Simulation summary

We ran HSE12s on MgSnTe2 (R-3m) (under 1.5 GPa pressure) and found that its density of states within about 0.2 eV of the Fermi level is 0.017 states/eV per atom.
We ran r²SCAN on RhIn2 (P4/mmm) and found that its density is 8.688 g/cm³, its mean distance to the nearest neighbour is 2.746 Å, its lattice constant a is 4.591 Å, its lattice constant c is 3.016 Å and its mean distance from the Rh site to its 10 nearest neighbours is 2.800 Å.
When delafossite LaCuO2 (R-3m) (-2.4% isotropic strain within the (0001) plane) is calculated with PET-OMAD-S (machine-learned potential) (remark: without LO-TO splitting), the highest zone-center phonon is 644 cm-1. As measured, unstrained LaCuO2 (3-layer polytype, R-3m) has a highest zone-centre phonon of 652 cm⁻¹ (powder, Raman).
We ran HSE on Cu3Te2 (R32) (at the lattice parameters of Pd3Te2) and found that its calculated band gap is 0.00 eV.
When Cu3TaS2Te2 (Cmm2) (under 4 GPa pressure) is calculated with GGA-PBEsol, the static dielectric constant is 9.8.
When InS (R3m) (at the lattice parameters of InSe) is calculated with r²SCANh, the calculated band gap is 1.34 eV. In the lab, unstrained InS (orthorhombic, Pnnm) shows a band gap of 1.9 eV.
When Mo4Se5Te3 (P3m1) is calculated with rVV10, the formation energy is -0.41 eV/atom.
When Ge4SiC3 (P3m1) is calculated with GFN1-xTB (tight binding), the volume is 15.5 Å³/atom.
We ran PBEsol+SOC on FeRuPt4 (Cmmm) and found that its magnetic moment is 0.61 μB/atom.
We ran PET-OMAD-S (machine-learned potential) on Ta3W5 (I-4m2) and found that its formation energy is -0.07 eV/atom.
When CaSc2ZrO6 (R-3) is calculated with SevenNet-0 (machine-learned potential), the elastic constant C44 is 31.56 GPa, the Poisson's ratio (Hill average) is 0.263, the longitudinal speed of sound in a polycrystal is 6.619 km/s, the transverse speed of sound in a polycrystal is 3.755 km/s and the elastic Debye temperature is 510.7 K.
We ran optB88-vdW on ZrTiSe4 (P2/m) (+3% isotropic strain within the (100) plane) (remark: doubtful: the average over energy may be far from the value at the Fermi level itself, and can even change the other way) and found that its density of states within about 0.2 eV of the Fermi level is 0.258 states/eV per atom.
We ran GGA-PBEsol on MnAlSn (Pnma) and found that its calculated band gap is 0.29 eV.
We ran LDA on Al3PAs2 (I-4m2) and found that its hole mass (harmonic mean over directions) is 0.271 m_e.
When CsAuF6 (R-3m) is calculated with PET-MAD-S 1.6 (machine-learned potential) (remark: without LO-TO splitting), the highest zone-center phonon is 615 cm-1. Experiment gives CsAuF6 (R-3) a highest zone-centre phonon of 640 cm⁻¹ (powder, infrared absorption).
We ran PBEsol+SOC on LaLuFe2O6 (R32) and found that its magnetic moment is 0.71 μB/atom.
When TaRu2 (Cmmm) is calculated with LDA, the density of states within about 0.2 eV of the Fermi level is 0.941 states/eV per atom.
When Lu2PbBr2 (R-3m) is calculated with HSE06+D3(BJ), the formation energy is -1.41 eV/atom.
When VPd2Au (P4/mmm) (uniaxially strained by +1.5% along [100]) is calculated with SevenNet-0 (machine-learned potential), the energy relative to the unstrained cell is 1.608 meV/atom and the uniaxial stress, positive in tension is 2.160 GPa.
When Hf3S2Se3Te (P3m1) (-1.6% isotropic strain within the (0001) plane) is calculated with rVV10, the volume is 25.0 Å³/atom.
We ran MS0 on SnCoGe (F-43m) and found that its formation energy is -0.11 eV/atom.
When CaTiPt2Al (I-4m2) is calculated with r²SCAN, the resistivity at 300 K is 57.6 μΩ cm.
When 1T-PdS2 (P-3m1) (on the lattice of PdSe2) is calculated with r²SCAN+D3(BJ) (remark: without LO-TO splitting), the highest zone-center phonon is 309 cm-1. Experiment gives PdS2 (Pbca) a highest zone-centre phonon of 482 cm⁻¹ (film, 10 nm, polarized Raman).
When Be4Zn4S5Se3 (P3m1) is calculated with SCAN+rVV10, the hole mass (harmonic mean over directions) is 0.453 m_e.
We ran LDA on Ta2WTi (Fm-3m) (at the lattice parameters of Ta2WCu) (remark: without LO-TO splitting) and found that its highest zone-center phonon is 248 cm-1.
When CuCoS2 (P21/m) is calculated with HSE (remark: doubtful), the formation energy is -0.48 eV/atom.
When N (Cmcm) (-1.5% uniaxial strain along [010]) is calculated with HSE06+D3 (remark: doubtful: two programs disagree under rev-vdW-DF2), the lattice constant a is 4.694 Å and the lattice constant b is 6.072 Å.
We ran PBEsol on HSE06 bands with spin–orbit coupling on AlSiS (R-3m) (+1.5% biaxial strain in the (0001) plane) and found that its electron mobility at 300 K (in the strained plane, on average) is 64.02 cm²/(V s), its hole mobility at 300 K (mean over directions) is 81.30 cm²/(V s) and its hole mobility at 300 K (in the strained plane, on average) is 121.9 cm²/(V s).
We ran r²SCAN on Cs2Rb2NaAg3S4 (Fmm2) (at the lattice parameters of Cs2Rb2K3NaS4) (remark: without LO-TO splitting) and found that its highest zone-center phonon is 187 cm-1.
We ran LDA on ZrGe (Fm-3m) and found that its formation energy is -0.84 eV/atom.
We ran r²SCAN on YAl3O6 (R-3) and found that its formation energy is -3.25 eV/atom.
When alpha-ThSi2-type LaGe2 (uniaxially strained by +0.5% along [001]) is calculated with GGA-PBEsol (remark: without LO-TO splitting), the highest zone-center phonon is 219 cm-1.